Computed values

r2SCAN gives orthorhombic HfNb₃CN₃ (No. 38) an average volume per atom of 11 Å3/atom.
PET-OMAD-S (machine-learned potential) predicts that monoclinic nickel diarsenide (No. 15) (uniaxial strain ε = +3% along [001]) has a ΔE vs. the undeformed cell of 10.67 meV/atom and a uniaxial stress (tension positive) of 6.641 GPa.
PBE gives t-zirconium(IV) oxide (at 4 GPa) a unit-cell parameter a of 3.602 Å, a unit-cell edge length c of 5.217 Å, a density of 6.046 g cm⁻³, a mean nearest-neighbor separation of 2.079 Å, a minimum first-shell distance around O of 2.079 Å and a longest O bond length in the first coordination shell of 2.079 Å. As measured, ZrO2 (tetragonal, P42/nmc) at ambient pressure has a = 5.11 Å (face-centred fluorite-type cell) and a density of 6.1 g/cm³ (high-temperature form).
MACE-MPA-0 (machine-learned potential) predicts that orthorhombic Li₂MnF₄ (No. 65) has an average volume per atom of 12 Å3/atom.
SevenNet-l3i5 (machine-learned potential) gives cubic dimanganese silicate (No. 227) (remark: not the ground state) an arithmetic mean of the Voigt and Reuss shear moduli of 43.62 GPa, a Hill Young's modulus EH of 120.6 GPa, an elastic stiffness c11 of 205.7 GPa, an elastic stiffness c12 of 153.1 GPa, an elastic stiffness c44 of 61.24 GPa and a Hill-averaged Poisson ratio of 0.382. In the lab, Mn2SiO4 (Pnma) shows a shear modulus of 53.1 GPa (single crystal, 295 K, Brillouin spectroscopy) and a Poisson's ratio of 0.315 (300 K, isotropic aggregate average, from elastic constants).
LDA gives cubic ZrPtGe (No. 216) (remark: doubtful: it includes the strain energy of another functional's geometry) a formation energy from the elements of -1.0 eV/atom.
rev-vdW-DF2 gives hexagonal MoReS₄ (No. 187) an average volume per atom of 18 Å3/atom.
HSE06@PBE gives tetragonal Sr₂BiAsO₆ (No. 87) (-4.5% biaxial strain parallel to (001), zero out-of-plane strain) a calculated Eg (direct) of 3.926 eV.
HSE06 gives monoclinic Hf₃Si₃N₈ (No. 6) a calculated VBM–CBM gap of 3.3 eV.
PET-OMat-S (machine-learned potential) gives tetragonal Zr₂V₂GeSi (No. 99) (remark: without LO-TO splitting) a highest optical phonon frequency at Γ of 355 cm⁻¹.
PBE+D3(BJ) gives tetragonal Na₂La₂SbCl₅ (No. 139) (at 2 GPa) a volume change of -8.348 %.
SevenNet-0 (machine-learned potential) gives Ni2CuSn (R3m) (+1% biaxial strain in the (0001) plane) an average volume per atom of 13 Å3/atom. When unstrained Ni2CuSn (Fm-3m) is measured, the volume is 13.05 Å³/atom (diffraction).
LDA gives monoclinic Hg₄SnGeSe₈ (No. 5) (uniaxial strain ε = +2.4% along [010]) a calculated VBM–CBM gap of 0.2 eV.
PBEsol predicts that tetragonal cadmium diarsenide (No. 98) (under biaxial strain of +3% in the (001) plane) has a minimum optical phonon frequency ω_min at the Γ point (imaginary modes negative) of 47.99 cm⁻¹.
PBEsol gives trigonal Mg₃Cd₃SeTe₅ (No. 156) a B0 of 40 GPa.
PBEsol gives In2GaAl3N6 (Cm) (-2.25% biaxial strain in the (001) plane) an average electron effective mass of 0.21 m₀.
MACE-MPA-0 (machine-learned potential) predicts that tetragonal La₂FeAlO₆ (No. 123) has a minimum optical phonon frequency ω_min at the Γ point (imaginary modes negative) of 47.78 cm⁻¹.
PBE gives InAlAsSb (Pmm2) (+1% biaxial strain in the (001) plane, other dimensions held) a minimum optical phonon frequency ω_min at the Γ point (imaginary modes negative) of 59.50 cm⁻¹.
PBE+D3(BJ) gives hexagonal aluminium nitride (No. 194) an arithmetic mean of the Voigt and Reuss shear moduli of 196.4 GPa, a Hill Young's modulus EH of 466.3 GPa, an energy difference ΔE with respect to the zincblende phase of 235.5 meV/atom, a Hill-averaged Poisson ratio of 0.187 and a polycrystalline longitudinal sound velocity of 11.21 km s⁻¹. Experiment gives AlN (P63mc) a shear modulus of 127 GPa (typical polycrystalline ceramic, density 3.23 g/cm3), a Young's modulus of 308 GPa (ceramic, 298 K, dense) and a Poisson's ratio of 0.25 (ceramic, 298 K). Experiment gives AlN (wurtzite, P63mc) a longitudinal speed of sound of 10127 m/s.
SCAN gives GaB3P4 (P-43m) an average electron effective mass of 0.25 m₀.
PBEsol predicts that trigonal InGaSb₂ (No. 156) (at 3 GPa) (remark: without LO-TO splitting) has a highest optical phonon frequency at Γ of 221 cm⁻¹.
LDA predicts that trigonal Pb₂MgSeTe₂ (No. 156) (at 3 GPa) has an average volume per atom of 27 Å3/atom.
LDA gives SnGe9 (Imm2) a calculated VBM–CBM gap of 0.0 eV. Experimentally, Ge0.9Sn0.1 (alloy, Fd-3m) has a smallest direct gap of 0.53 eV (film, 59 nm, 82 K, photovoltage spectroscopy).
PBEsol predicts that PbF2 (Fm-3m) has a minimum optical phonon frequency ω_min at the Γ point (imaginary modes negative) of 113.6 cm⁻¹, an average ε∞ of 3.401, a long-wavelength index of refraction (isotropic average) of 1.844 and a signed birefringence (nε − nω) of 0.000. When it is measured, the electronic permittivity is 2.9 (fluorite, approximate value) and the refractive index is 1.73 (cubic, at 2000 nm).
PBE+D3(BJ) gives beta-titanous chloride a formation energy from the elements of -1.7 eV/atom. Experimentally, TiCl3 (phase not stated) has a formation enthalpy of -713.53 kJ/mol (298 K).
PBE gives rhombohedral CdZnO₂ (No. 160) (uniaxial strain ε = +1% along [0001]) a ΔE vs. the undeformed cell of 0.584 meV/atom and a uniaxial stress (tension positive) of 1.364 GPa.
revPBE predicts that tetragonal TaNbTe₈ (No. 89) has a formation energy from the elements of -0.3 eV/atom.
PBE predicts that Ga3Li (Pm-3m) (-0.8% biaxial strain in the (111) plane) has a minimum optical phonon frequency ω_min at the Γ point (imaginary modes negative) of 90.42 cm⁻¹.
SevenNet-0 (machine-learned potential) gives YAgOSe (R3m) a B0 of 70 GPa.
HSE06 gives a 2D slab of Sn₂VS₄Se₂ a highest spin moment of any atom of 1.361 Bohr magnetons.
RPBE gives HgZn2Sn (F-43m) a formation energy from the elements of 0.2 eV/atom.
HSE06 predicts that cubic perovskite lead(II) titanate (Pmmm initial structure) (remark: doubtful: it includes the strain energy of another functional's geometry) has a ΔE relative to P4mm of 33.79 meV/atom.